* rhombohedral Al₂O₃(0001)/Si₂N₂O(110) interface, fit 2: r2SCAN+rVV10 with HSE06 band edges valence offset (film less substrate) -0.448 eV, conduction offset (film less substrate) 1.10 eV
* Ba₂HfS₄(001)/LiI(100) interface: r2SCAN+rVV10 with HSE06 band edges valence offset (film less substrate) 0.722 eV, conduction offset (film less substrate) -2.62 eV
* LuSi deposited on Si(111): r2SCAN with HSE06 band edges electron barrier 0.405 eV, hole barrier 0.714 eV
* B2 TiRe: r2SCAN volume 14.9 Å³/atom [experiment: volume = 14.95 Å³/atom (diffraction)]
* NaF(100)/CsS(101) interface, fit 2: r2SCAN+rVV10 with HSE06 band edges valence offset (film less substrate) -4.25 eV, conduction offset (film less substrate) 1.88 eV
* Ga₀.₅In₀.₅As/Al₀.₅Ga₀.₅As₀.₇₅Sb₀.₂₅ heterostructure (substrate: In₀.₂₅Al₀.₇₅As(001)): HSE06+SOC electron barrier from the first layer into the second 0.812 eV, hole barrier from the first layer into the second 0.0450 eV, calculated first layer's gap 0.727 eV, calculated second layer's gap 1.58 eV
* SrO(100)/RbHoS₂(10-14) interface: r2SCAN+rVV10 with HSE06 band edges (remark: 4f levels left out) valence offset (film less substrate) -0.801 eV, conduction offset (film less substrate) 0.818 eV
* Im-3m Ta(110) on P63mc AlN(11-20), fit 2: r2SCAN+rVV10 (remark: this method failed a lab check: work of separation) work of separation 2.66 J/m²
* IrO₂(110) on top of ZnF₂(110): r2SCAN+rVV10 shortest distance across 1.97 Å, interface dipole -0.270 eV
* I4/mcm Ta2Si(101) on Fm-3m MgO(100): r2SCAN+rVV10 with HSE06 band edges (remark: this method failed a lab check: a barrier's change between two metals on one substrate) electron barrier 2.32 eV, hole barrier 4.37 eV
* YBiHf₂O₈ (P2, no. 3): r2SCAN calculated least direct gap 2.25 eV
* film of Re(0001) on YVO₄(100): r2SCAN+rVV10 spacing 1.91 Å
* Fe(110) on top of ScF₃(110): r2SCAN+rVV10 shortest distance across 2.02 Å, interface dipole -1.14 eV
* NiGe on BAs(001): r2SCAN with HSE06 band edges (remark: this method failed a lab check: a barrier's change between two contacts on one III–V crystal; this method failed a lab check: a barrier's change between two nitrides or other such compounds on Si or Ge) electron barrier 1.41 eV, hole barrier 0.348 eV
* TiSi₂(001) [Fddd] on top of SnO₂(100), fit 3: r2SCAN+rVV10 shortest distance across 1.70 Å, interface dipole -2.20 eV
* Ti₆SnN₃ (Cmcm, no. 63), compare: mixture: RPBE band gap in RPBE 0.00 eV
* PbSn3O8 (P2/m): r2SCAN density 7.61 g/cm³, energy above competing phases 12 meV/atom, cohesive energy 4.57 eV/atom
* Ir(111) on top of CaGe₂O₅(010): r2SCAN+rVV10 shortest distance across 2.06 Å, interface dipole 0.690 eV
* Fm-3m LaTe(100) on Fm-3m MgO(100), fit 2: r2SCAN+rVV10 (remark: this method failed a lab check: work of separation) work of separation 0.409 J/m²
* Pb₂O₃(100) on top of PbZrO₃(100), fit 3: r2SCAN+rVV10 work of separation 0.658 J/m², shortest distance across 2.13 Å, interface dipole -0.306 eV
* ZnCr5Se8 (F-43m): r2SCAN volume 21.1 Å³/atom
* GaAs/Zn0.8125Mg0.1875S0.1875Se0.8125 on GaAs(110): HSE06+SOC hole barrier from the first layer into the second 1.21 eV, calculated first layer's gap 1.30 eV, calculated second layer's gap 2.61 eV
* YSi(010) on top of FeB(210): r2SCAN+rVV10 work of separation 2.79 J/m², shortest distance across 2.61 Å, contact potential -2.68 eV
* Im-3m W(110) on Pm-3m SrTiO3(110): r2SCAN+rVV10 with HSE06 band edges (remark: this method failed a lab check: a barrier's change between two metals on one substrate) electron barrier 0.138 eV, hole barrier 3.20 eV